rev-vdW-DF2 predicts that Hf1 Se4 Ta1 in P2/m has a formation energy of -1.05 eV per atom. r²SCAN predicts that Fe2 O1 Se1 in R-3m (remark: doubtful: it includes the strain energy of another functional's geometry) has a formation energy of -0.52 eV per atom. MACE-MPA-0 (machine-learned potential) predicts that La8O8STe3 in P4/mmm has a formation energy of -3.16 eV per atom. r²SCAN+D3(BJ) predicts that Bi1 Cl2 P2 Ta1 in P-6m2 has a formation energy of 0.09 eV per atom. WC gives N7 Nb4 Ta3 in I4/mmm (I4/mmm site ordering, fraction of unlike pairs = 57%) (remark: doubtful: it includes the strain energy of another functional's geometry) a formation energy of -1.35 eV per atom. LDA gives Ga2 Ru1 in P4/mmm a formation energy of -0.28 eV per atom. Experimentally, Ga2 Ru1 (Fddd) has a formation enthalpy of -123 kJ/mol (powder, high-temperature direct synthesis calorimetry). LDA predicts that Ge1 S1 Se1 in P3m1 has a formation energy of -0.24 eV per atom. LAK gives Mo1 O9 Re2 in Cmmm (remark: doubtful: it includes the strain energy of another functional's geometry) a formation energy of -1.84 eV per atom. PBE+D2 predicts that Al1 B1 N2 in P3m1 (remark: doubtful: it includes the strain energy of another functional's geometry) has a formation energy of -0.55 eV per atom. MACE-MPA-0 (machine-learned potential) gives Fe1 Mn1 Pd1 Pt1 in P4mm (remark: not the ground state) a formation energy of -0.19 eV per atom. MS2 predicts that Ge4 Si7 Sn3 in Cm (remark: doubtful: it includes the strain energy of another functional's geometry) has a formation energy of 0.11 eV per atom. PBEsol gives ZrHfO4 in I-4m2 a formation energy of -3.56 eV per atom. MACE-MPA-0 (machine-learned potential) gives Pb1 S4 Si1 Zn1 in R3m (remark: doubtful: it includes the strain energy of another functional's geometry) a formation energy of -0.32 eV per atom. PBE gives Fe3 Rh6 Si5 Y4 in R-3m a formation energy of -0.84 eV per atom. MACE-MPA-0 (machine-learned potential) gives ordered GaP₀.₅Sb₀.₅ in P-4m2 a formation energy of -0.25 eV per atom. PBE gives Al2 Co1 Pt1 Ru2 in P4mm a formation energy of -0.39 eV per atom. PBEsol gives Hf2 K1 La1 O6 in Pmm2 (remark: doubtful: it includes the strain energy of another functional's geometry) a formation energy of -3.40 eV per atom. PBE predicts that Ni1 Si4 Ti1 in Amm2 has a formation energy of -0.20 eV per atom. PBEsol predicts that B1 Na1 O2 in P2₁/c has a formation energy of -2.27 eV per atom. Experimentally, B1 Na1 O2 (R-3c) has a formation enthalpy of -977 kJ/mol (298 K). PBE predicts that Ge1 Hf1 S8 Zr2 in Pmm2 has a formation energy of -1.11 eV per atom. MACE-MPA-0 (machine-learned potential) gives TaNb5N6 in P-6 a formation energy of -0.98 eV per atom. WC predicts that Ba1 O6 Pb1 Ti2 in Amm2 has a formation energy of -2.91 eV per atom. PBE+U predicts that F12 Ni3 Rb2 Zr1 in R-3m has a formation energy of -3.00 eV per atom. MACE-MPA-0 (machine-learned potential) predicts that In3Li5O4 in C2/m has a formation energy of -1.27 eV per atom.